Computed values

Formula	Symmetry	System	expt.	Functional	Remark	Result
Al<sub>3</sub>In<sub>4</sub>N<sub>6</sub>As	No. 160	-	-	hybrid DFT (HSE06)	-	calculated electronic band gap 0.00 eV
TaCuAl	I4mm	-	-	MS1	-	DOS within ~0.2 eV of E<sub>F</sub> 0.401 states/eV per atom; Fermi velocity averaged over the Fermi surface 5.321 10⁵ m/s
elemental tin (Sn)	No. 63	-	Sn (I41/amd): volume 27.05 Å³/atom (diffraction)	DFT (PBEsol)	-	cell volume per atom 37.6 Å³ per atom
Mo<sub>2</sub>Hf<sub>3</sub>TiC<sub>3</sub>	No. 156	-	-	optPBE-vdW	-	formation energy per atom -0.52 eV per atom
GaOsNbCa	No. 216	-	-	LAK	doubtful	CBM effective mass 0.22 m_e
GaIn<sub>3</sub>TeSe<sub>2</sub>S	No. 8	-	-	DD-PBE0	-	calculated electronic band gap 1.11 eV
GaCu<sub>2</sub>Zr	No. 123	-	-	BEEF-vdW	-	DOS within ~0.2 eV of E<sub>F</sub> 0.843 states/eV per atom; Fermi velocity averaged over the Fermi surface 3.633 10⁵ m/s
W<sub>4</sub>SiC<sub>2</sub>P	No. 187	-	-	HISS+SOC	-	calculated electronic band gap 0.00 eV
Ru<sub>2</sub>La<sub>2</sub>GeSi	No. 99	at 4 GPa	-	DFT (PBEsol)	without LO-TO splitting	highest Γ-point phonon frequency 362 cm^-1
Ca4Pt	P2/m	-	-	HISS	-	cell volume per atom 38.2 Å³ per atom
ordered Ge<sub>0.625</sub>Si<sub>0.375</sub>	No. 6	+3.6% (001) biaxial strain	-	hybrid DFT (HSE06)	doubtful	calculated lowest direct bandgap 0.537 eV
SnAu<sub>2</sub>Cd	No. 6	-	-	WC	doubtful: it includes the strain energy of another functional's geometry	formation energy per atom -0.14 eV per atom